hexagonal La₂O₃ (+2% [0001] uniaxial strain, lateral dimensions fixed) was studied in r²SCAN+D3(BJ) (remark: doubtful), where its average electron effective mass equals 1.37 m_e.
Within PBE+D3(BJ), BrCs (space group Fm-3m) (constrained to the CsCl lattice) (remark: without LO-TO splitting) is found to have a highest Γ-point phonon frequency of 96 cm⁻¹. Measurements on unstrained BrCs (Pm-3m) find a highest zone-centre phonon of 76.39 cm⁻¹ (measured phonon dispersion).
zinc blende AgBr ((001)-plane biaxial strain: +1.5%, cell clamped out of plane) was studied in GFN1-xTB (tight binding), where its average electron effective mass equals 0.71 m_e. Measurements on unstrained AgBr (Fm-3m) find an electron mass of 0.2818 m_e (cyclotron resonance).
WMoTe4 (space group P-6m2) (-1.5% biaxial strain in the (0001) plane) was studied in optB88-vdW, where its average electron effective mass equals 0.44 m_e.
Y3CF5 (space group P-62m) (at 6 GPa) was studied in r2SCAN meta-GGA (remark: doubtful), where its harmonic mean of the directional hole effective masses equals 0.625 m_e.
Within HSE06 hybrid DFT, As₂Ga₇P₅ (space group R3m) ((10-10) in-plane biaxial strain of +1.5%) is found to have a computed E_gap of 1.59 eV.
ZrV4N5 (space group Immm) was studied in DFT (PBEsol), where its atomic volume equals 9.2 Å3/atom.
Within DFT (PBE), C₆GeSn (space group P-42m) is found to have a stiffness matrix element C13 of 121.5 GPa, a stiffness matrix element C33 of 523.8 GPa, a stiffness matrix element C44 of 178.2 GPa, a νH of 0.198, an empirically predicted hardness HV of 25.10 GPa and a longitudinal sound speed in the polycrystalline material of 8.788 km/s.
AlGaO₃ (space group R3c) was studied in GW (G0W0 from PBEsol), where its computed E_gap equals 6.53 eV. When AlGaO3 (alloy, R-3c) is measured, the band gap is 6.45 eV (film, XPS energy-loss onset).
CuBiSe2 (space group R-3m) was studied in DFT (PBEsol), where its atomic volume equals 21.5 Å3/atom.
Within DFT (PBE), a sheet of GaS is found to have a computed smallest direct gap of 2.305 eV.
AlAsPTl (space group R3m) was studied in SCAN, where its atomic volume equals 24.7 Å3/atom.
Ag₃Pd (space group I4/mmm) ([001] axis strained uniaxially by +1.5%) was studied in PET-OMat-S (machine-learned potential), where its strain energy Es equals 0.487 meV per atom and its uniaxial tensile stress (negative in compression) equals 0.649 GPa.
Within r²SCAN+rVV10, Sb₂Te₃ (space group R-3m) is found to have an atomic volume of 33.0 Å3/atom. Experimentally, Sb2Te3 (R-3m) has a volume of 31.24 Å³/atom (diffraction).
Within DFT (PBE), Bi₂Cs₂Ni (space group Cmcm) is found to have a computed gap between occupied and unoccupied bands at the sampled k-points (may overestimate the band gap, reported as 0 below 0.1 eV) of 0.00 eV.
Ga₂In₂SSe₃ (space group P3m1) was studied in SCAN, where its computed smallest direct gap equals 0.966 eV.
Al₄P₃Sb (space group P-43m) was studied in DFT (PBEsol), where its computed E_gap equals 0.47 eV.
HfMoN₂ (space group P-6m2) ([1-100] axis strained uniaxially by -1.6%) was studied in DFT (PBEsol), where its lattice parameter along the a axis equals 3.573 angstrom, its cell parameter along the c axis equals 4.387 angstrom, its calculated density equals 10.21 g/cm^3, its mean nearest-neighbor separation equals 2.072 angstrom, its minimum first-shell distance around Hf equals 2.074 angstrom and its longest Hf bond length in the first coordination shell equals 2.194 angstrom.
Within r2SCAN meta-GGA, SnSi2N4 (space group Imma) is found to have a harmonic mean of the directional hole effective masses of 0.641 m_e.
SiO2 (space group P1) was studied in Vashishta (force field), where its atomic volume equals 16.9 Å3/atom. Experimentally, SiO2 (P1) has a volume of 14.74 Å³/atom (diffraction).
Within PET-OMat-S (machine-learned potential), Al₂CuNi (space group R3m) is found to have a bulk modulus K of 119 GPa.
AlN ([11-20] axis strained uniaxially by +3%) was studied in B3PW91, where its computed smallest direct gap equals 5.810 eV. As measured, unstrained AlN (2H, P63mc) has a band gap of 6.2 eV (300 K).
KCuWN2 (space group P-4m2) was studied in DFT (PBE), where its E_form equals 0.16 eV per atom.
TaWS2Se2 (space group P3m1) was studied in PBE+D3(BJ), where its lattice parameter along the a axis equals 3.288 angstrom, its cell parameter along the c axis equals 12.34 angstrom, its calculated density equals 8.431 g/cm^3, its mean nearest-neighbor separation equals 2.480 angstrom, its minimum first-shell distance around S equals 2.426 angstrom and its longest S bond length in the first coordination shell equals 2.452 angstrom.